Simulation summary

Compound & Symmetry & expt. & Theory & Remark & Result \\
\hline
Ti$_2$MnFeCo$_4$ & P4/mmm & - & r2SCAN meta-GGA & - & maximum on-site magnetic moment 3.45 μB; saturation magnetisation μ_0M_s 1.27 T; abs((N_↑ − N_↓)/(N_↑ + N_↓)) at E$_F$ 71 %; energy of the lowest non-ferromagnetic order relative to the ferromagnetic state 105 meV per magnetic atom \\
CoTeSe & P2/m & - & r2SCAN meta-GGA & - & maximum on-site magnetic moment 1.23 μB; saturation magnetisation μ_0M_s 0.19 T; abs((N_↑ − N_↓)/(N_↑ + N_↓)) at E$_F$ 88 %; energy of the lowest non-ferromagnetic order relative to the ferromagnetic state 52 meV per magnetic atom \\
MnSb2O6 & P-31m & saturation moment per atom = 0.5444 μB (powder, in a saturating field, 2.4 K, pulsed-field magnetisation up to 25 T); MnSb2O6 (trigonal chiral P321): ordered moment = 4.6 μB (for Mn, 2.6 K, neutron powder diffraction) & r2SCAN+U & - & maximum on-site magnetic moment 4.37 μB; saturation magnetisation μ_0M_s 0.00 T; energy of the lowest non-ferromagnetic order relative to the ferromagnetic state -4 meV per magnetic atom \\
Sc$_4$CSb$_2$ & I4/mmm & - & r2SCAN meta-GGA & - & maximum on-site magnetic moment 0.18 μB; saturation magnetisation μ_0M_s 0.10 T; abs((N_↑ − N_↓)/(N_↑ + N_↓)) at E$_F$ 30 %; energy of the lowest non-ferromagnetic order relative to the ferromagnetic state 3 meV per magnetic atom \\
TlFeSbI$_6$ & P$\bar{1}$ & - & r2SCAN+rVV10 & the magnetic order is undecided & maximum on-site magnetic moment 3.54 μB; saturation magnetisation μ_0M_s 0.13 T \\
SrCu$_3$Mn$_4$O$_{12}$ & Im$\bar{3}$ & - & r2SCAN meta-GGA & - & maximum on-site magnetic moment 2.44 μB; saturation magnetisation μ_0M_s 0.56 T \\
Cs2CoBr4 & Pnma & - & r2SCAN meta-GGA & - & maximum on-site magnetic moment 2.49 μB; saturation magnetisation μ_0M_s 0.00 T; energy of the lowest non-ferromagnetic order relative to the ferromagnetic state -2 meV per magnetic atom \\
LaNbO$_3$ & Pnma & - & r2SCAN meta-GGA & - & maximum on-site magnetic moment 0.65 μB; saturation magnetisation μ_0M_s 0.00 T \\
double perovskite YNMO & - & ordered moment = 3.12 μB (for Mn, 10 K, neutron powder diffraction), saturation moment per atom = 0.485 μB (polycrystal, magnetisation at 5 K and 5 T) & r2SCAN+U & - & maximum on-site magnetic moment 2.71 μB; saturation magnetisation μ_0M_s 0.54 T; energy of the lowest non-ferromagnetic order relative to the ferromagnetic state 5.6 meV per magnetic atom \\
Mn$_3$TiO$_6$ & R3 & - & r2SCAN+rVV10 & - & maximum on-site magnetic moment 4.00 μB; saturation magnetisation μ_0M_s 0.00 T; energy of the lowest non-ferromagnetic order relative to the ferromagnetic state -69 meV per magnetic atom \\
NaCrH$_4$ & P$\bar{4}$2$_1$m & - & r2SCAN meta-GGA & - & maximum on-site magnetic moment 2.08 μB; saturation magnetisation μ_0M_s 0.00 T; energy of the lowest non-ferromagnetic order relative to the ferromagnetic state -115.2 meV per magnetic atom \\
Ni$_2$VSi & I4/mmm & - & r2SCAN meta-GGA & - & maximum on-site magnetic moment 1.05 μB; saturation magnetisation μ_0M_s 0.00 T; abs((N_↑ − N_↓)/(N_↑ + N_↓)) at E$_F$ 0.0 %; energy of the lowest non-ferromagnetic order relative to the ferromagnetic state -25.7 meV per magnetic atom \\
CaMn$_2$Bi$_2$ & P$\bar{3}$m1 & ordered moment = 3.85 μB (trigonal CaAl2Si2-type, for Mn, neutron diffraction) & r2SCAN+rVV10 & - & maximum on-site magnetic moment 4.31 μB; saturation magnetisation μ_0M_s 0.00 T; energy of the lowest non-ferromagnetic order relative to the ferromagnetic state -216 meV per magnetic atom \\
Ba$_2$Mn$_3$CuSb$_4$ & I$\bar{4}$2d & - & DFT (PBE) & - & maximum on-site magnetic moment 3.66 μB; saturation magnetisation μ_0M_s 0.18 T; abs((N_↑ − N_↓)/(N_↑ + N_↓)) at E$_F$ 87 %; energy of the lowest non-ferromagnetic order relative to the ferromagnetic state -188 meV per magnetic atom \\
nickel trifluoride & P$\bar{1}$ & - & r2SCAN+U & - & maximum on-site magnetic moment 1.63 μB; saturation magnetisation μ_0M_s 0.27 T; energy of the lowest non-ferromagnetic order relative to the ferromagnetic state 11 meV per magnetic atom \\
CsFeSe$_2$ & I$\bar{4}$m2 & - & r2SCAN+rVV10 & - & maximum on-site magnetic moment 3.47 μB; saturation magnetisation μ_0M_s 0.00 T; energy of the lowest non-ferromagnetic order relative to the ferromagnetic state -423 meV per magnetic atom \\
Li$_5$Ni$_2$F$_{12}$ & P1 & - & r2SCAN+U & the magnetic order is undecided & maximum on-site magnetic moment 0.92 μB; saturation magnetisation μ_0M_s 0.06 T; energy of the lowest non-ferromagnetic order relative to the ferromagnetic state 0.0 meV per magnetic atom \\
silver difluoride & P4$_1$2$_1$2 & AgF2 (Pbca): ordered moment = 0.7 μB (for Ag) & r2SCAN meta-GGA & - & maximum on-site magnetic moment 0.51 μB; saturation magnetisation μ_0M_s 0.00 T; energy of the lowest non-ferromagnetic order relative to the ferromagnetic state -98.6 meV per magnetic atom \\
FeCr3S6 & P21/m & - & r2SCAN meta-GGA & - & maximum on-site magnetic moment 3.39 μB; saturation magnetisation μ_0M_s 0.25 T; energy of the lowest non-ferromagnetic order relative to the ferromagnetic state -106 meV per magnetic atom \\
SrLaNiO$_4$ & Cmmm & - & r2SCAN meta-GGA & - & maximum on-site magnetic moment 1.31 μB; saturation magnetisation μ_0M_s 0.00 T; energy of the lowest non-ferromagnetic order relative to the ferromagnetic state -75.2 meV per magnetic atom \\
HfPtAl & P6$_3$/mmc & - & r2SCAN meta-GGA & - & maximum on-site magnetic moment 0.21 μB; saturation magnetisation μ_0M_s 0.08 T; abs((N_↑ − N_↓)/(N_↑ + N_↓)) at E$_F$ 16 %; energy of the lowest non-ferromagnetic order relative to the ferromagnetic state 4.1 meV per magnetic atom \\
Cs$_4$Fe$_2$O$_5$ & C2 & - & r2SCAN+rVV10 & - & maximum on-site magnetic moment 3.48 μB; saturation magnetisation μ_0M_s 0.00 T; energy of the lowest non-ferromagnetic order relative to the ferromagnetic state -314 meV per magnetic atom \\
Ti$_2$TaCo$_6$Ge$_3$ & Immm & - & r2SCAN meta-GGA & - & maximum on-site magnetic moment 1.28 μB; saturation magnetisation μ_0M_s 0.54 T; abs((N_↑ − N_↓)/(N_↑ + N_↓)) at E$_F$ 100 %; energy of the lowest non-ferromagnetic order relative to the ferromagnetic state 141 meV per magnetic atom \\
sodium ferrite & I$\bar{4}$2d & NaFeO2 (R-3m): saturation moment per atom = 1.25 μB (in a saturating field, pulsed-field magnetization to 25 T); NaFeO2 (β, Pna21): ordered moment = 4.2 μB (for Fe, 290 K) & HSE06 hybrid DFT & - & maximum on-site magnetic moment 3.73 μB; saturation magnetisation μ_0M_s 0.00 T; energy of the lowest non-ferromagnetic order relative to the ferromagnetic state -284 meV per magnetic atom \\
LiMn2ScO6 & R3 & - & r2SCAN+U & the magnetic order is undecided & maximum on-site magnetic moment 2.63 μB; saturation magnetisation μ_0M_s 0.70 T; energy of the lowest non-ferromagnetic order relative to the ferromagnetic state -1 meV per magnetic atom \\
Sr$_4$Fe$_4$O$_{11}$ & Cmmm & ordered moment = 3.55 μB (orthorhombic oxygen-vacancy-ordered perovskite, powder, for Fe, neutron diffraction) & r2SCAN meta-GGA & - & maximum on-site magnetic moment 3.44 μB; saturation magnetisation μ_0M_s 0.00 T; abs((N_↑ − N_↓)/(N_↑ + N_↓)) at E$_F$ 0.0 %; energy of the lowest non-ferromagnetic order relative to the ferromagnetic state -7 meV per magnetic atom \\
LiMn$_2$F$_7$ & C2/c & - & r2SCAN+U & the magnetic order is undecided & maximum on-site magnetic moment 3.29 μB; saturation magnetisation μ_0M_s 0.82 T; energy of the lowest non-ferromagnetic order relative to the ferromagnetic state 0.0 meV per magnetic atom \\
Cs12Cr5O16F7 & R-3m & - & r2SCAN+U & the magnetic order is undecided & maximum on-site magnetic moment 2.42 μB; saturation magnetisation μ_0M_s 0.04 T; energy of the lowest non-ferromagnetic order relative to the ferromagnetic state 0.0 meV per magnetic atom \\
BaGdCo$_2$O$_5$ & P4/mmm & - & r2SCAN meta-GGA & - & maximum on-site magnetic moment 6.89 μB; saturation magnetisation μ_0M_s 0.00 T; abs((N_↑ − N_↓)/(N_↑ + N_↓)) at E$_F$ 0.0 %; energy of the lowest non-ferromagnetic order relative to the ferromagnetic state -136 meV per magnetic atom \\
CaIrBO$_5$ & C2/c & - & r2SCAN meta-GGA & - & maximum on-site magnetic moment 0.51 μB; saturation magnetisation μ_0M_s 0.00 T; abs((N_↑ − N_↓)/(N_↑ + N_↓)) at E$_F$ 0.0 %; energy of the lowest non-ferromagnetic order relative to the ferromagnetic state -11 meV per magnetic atom \\
KNiO$_2$ & Pmmn & - & r2SCAN+U & - & maximum on-site magnetic moment 1.78 μB; saturation magnetisation μ_0M_s 0.00 T; energy of the lowest non-ferromagnetic order relative to the ferromagnetic state -128.7 meV per magnetic atom \\
BeMnSiO4 & Pc & - & r2SCAN+U & - & maximum on-site magnetic moment 4.13 μB; saturation magnetisation μ_0M_s 0.00 T; energy of the lowest non-ferromagnetic order relative to the ferromagnetic state -7.3 meV per magnetic atom \\